According to DFT-PBEsol, the (11-20) surface of MgHg2S2Se (P3m1) (8.4 Å film) has a computed min. direct gap of 1.203 eV.

Experiment gives BN (hexagonal (h-BN), P63/mmc) a smallest direct gap of 6.45 eV (film, doped, 300 K, photocurrent excitation spectroscopy). According to rVV10, a nanosheet of BN (boron nitride) (P$\bar{6}$m2, no. 187) (1 layer) has a computed min. direct gap of 4.728 eV.

At the PBE+D3 level, a (010) slab of Ga$_{2}$AlAs$_{3}$ (Imm2, no. 44) (12.1 Å film) shows a computed min. direct gap of 1.347 eV.

Experiment gives bulk RuP4 (h, triclinic, P-1) a band gap of 0.64 eV (powder, 400 to 550 K, thermal gap, twice the resistivity activation energy, resistivity vs temperature). At the HSE06@PBE level, the (001) surface of β-RuP4 (P-1) (18.8 Å film) shows a computed min. direct gap of 1.198 eV.

At the HSE06@PBE level, a (010) slab of Al$_{3}$As$_{2}$Sb (Imm2, no. 44) (18.8 Å film) shows a computed min. direct gap of 1.774 eV.

According to DFT-PBEsol, a (11$\bar{2}$0) slab of ordered Hg$_{0.5}$Zn$_{0.5}$Te (R3m, no. 160) (8.9 Å film) has a computed min. direct gap of 1.087 eV.

At the PBE0@PBE level, a (11$\bar{2}$0) slab of ordered LiTa$_{0.5}$Nb$_{0.5}$O$_{3}$ (R$\bar{3}$, no. 148) (10.3 Å film) shows a computed min. direct gap of 5.751 eV.

At the DFT-PBE level, the (100) surface of CsScF4 (I-4m2) (8.1 Å film) shows a computed min. direct gap of 6.358 eV.

When AgAlS2 (I-42d) is measured, the band gap is 3.13 eV (chalcopyrite). According to DFT-HSE06, chalcopyrite AgAlS2 (I-42d) has a computed min. direct gap of 3.135 eV.

According to HSEsol, a (11$\bar{2}$0) slab of ordered AlP$_{0.5}$As$_{0.5}$ (R3m, no. 160) (7.9 Å film) has a computed min. direct gap of 2.248 eV.

Measurements on bulk Rh2O3 (III, Pbca) find a band gap of 1.2 eV. According to HSE06@PBE, the (0001) surface of Rh2O3 (R-3c) (9.3 Å film) has a computed min. direct gap of 1.730 eV.

In the lab, bulk ZnTe (sphalerite, F-43m) shows a band gap of 2.25 eV (at Γ). At the HSE06@PBE level, a (110) slab of zinc-blende ZnTe (6.6 Å film) shows a computed min. direct gap of 2.557 eV.

According to DFT-HSE06, the (100) surface of B3NP2 (Imm2) (6.0 Å film) has a computed min. direct gap of 2.272 eV.

According to PBE+D3(BJ), a nanosheet of BO$_{2}$N (Pmm2, no. 25) (1 layer) has a computed min. direct gap of 0.350 eV.

According to HSE06@PBE, a nanosheet of MgAu$_{2}$SiS$_{4}$ (Pmn2$_{1}$, no. 31) (1 layer) (remark: doubtful: the step to a band edge, which was taken from another method's bands, may not hold here) has a computed min. direct gap of 2.748 eV.

According to DFT-r2SCAN, a (100) slab of PbCdSe$_{2}$ (Pmn2$_{1}$, no. 31) (8.1 Å film) has a computed min. direct gap of 1.615 eV.

At the HSE06@PBE level, a sheet of AsSbSeTe2 (R3m) (1 layer) shows a computed min. direct gap of 1.191 eV.

At the DFT-HSE06 level, a (11$\bar{2}$0) slab of B$_{2}$NP (R3m, no. 160) (7.3 Å film) shows a computed min. direct gap of 1.814 eV.

According to DFT-PBE, Y2ScGaN4 (R3m) has a computed min. direct gap of 1.345 eV.

According to HSE06@PBE, the (110) surface of InGa2P3 (Cmc21) (7.7 Å film) has a computed min. direct gap of 2.602 eV.

According to DFT-PBE, the (11-20) surface of NaNbO2 (P63/mmc) (7.4 Å film) (remark: doubtful: the gap is so narrow that the bands may be crossed or inverted) has a computed min. direct gap of 0.047 eV.

At the DFT-HSE06 level, a (11$\bar{2}$0) slab of YInTeSe (R3m, no. 160) (8.4 Å film) shows a computed min. direct gap of 1.743 eV.

Experiment gives bulk ZrTiO4 (alloy, Pbcn) a band gap of 3.65 eV (diffuse reflectance at room temperature). At the DFT-r2SCAN level, the (001) surface of ZrTiO4 (P2/c) (5.1 Å film) shows a computed min. direct gap of 3.479 eV.

When bulk GaS (phase not stated) is measured, the smallest direct gap is 3.05 eV (single crystal, 77 K). According to PBE+D4, a nanosheet of GaS (gallium(II) sulfide) (R3m, no. 160) (4 layers) has a computed min. direct gap of 1.765 eV.